Calculated properties

DFT (r2SCAN) gives KSb in P2₁/c a V/N of 38.6 A^3/atom. As measured, it has a volume of 37.95 Å³/atom (diffraction). DFT (r2SCAN) predicts that AcAgOSe in P4/nmm has a ΔHf of -2.22 eV/atom. DFT (r2SCAN) predicts that Zr₃FeB₄ in Pmmm (no spin) has a mass per unit volume of 6.57 g cm⁻³, a cohesive energy Ec of 6.55 eV/atom and a DOS at the Fermi level of 0.335 per eV per atom. r²SCAN+U predicts that MnFeF6 in C2/c has a mass per unit volume of 3.69 g cm⁻³ and an E_hull (compound itself excluded from the hull) of 16 meV per atom. DFT (r2SCAN) gives chalcopyrite CuAlS₂(110) surface an IP of 5.65 eV. r²SCAN+rVV10 predicts that Be2CON2 in Pmn21 has a ΔHf of -1.42 eV/atom. r²SCAN+rVV10 gives SnMoSe₅ in P1 a net magnetization of 0.00 μB per atom. DFT (r2SCAN) gives the (101) surface of CuZnGaS3 in P21 an IP of 5.38 eV. DFT (r2SCAN) predicts that Ba₃RuO₅ in P4/ncc has a net magnetization of 0.00 μB per atom. r²SCAN+rVV10 gives CuPtSe₂ in P2₁/m a ΔHf of -0.31 eV/atom. DFT (r2SCAN) gives Fe₈Si(32̄1̄2) surface in R3̄ a work function of 4.05 eV. DFT (r2SCAN) gives La₂Ni₂In in Pbam a net magnetization of 0.00 μB per atom. DFT (r2SCAN) gives InRhF₆ in R3̄ a net magnetization of 0.00 μB per atom. r²SCAN+U gives CsFeO₂ in Pbca a shear modulus G of 26 GPa and an elastic modulus (E) of 68 GPa. DFT (r2SCAN) predicts that Y2MgCo5Ni4 in R3m has a mass per unit volume of 7.30 g cm⁻³, an E_hull (compound itself excluded from the hull) of 39 meV per atom, a cohesive energy Ec of 4.53 eV/atom and a DOS at the Fermi level of 0.86 per eV per atom. the learned potential PET-MAD, at its own relaxed structure and not DFT's predicts that Sn₂O in C2 has an equilibrium volume predicted by a machine-learned interatomic potential of 23.36 A^3/atom, a formation energy from a machine learning potential at its own optimized geometries of -0.771 eV/atom and a MLIP energy above competing phases (MLIP-relaxed structures) of 159 meV per atom.